First-principles data

formula, method, total magnetic moment per atom [μ_B/atom], lab value
L21 Co₂TiGa, r2SCAN, 0.00, net moment 0.188 μB/atom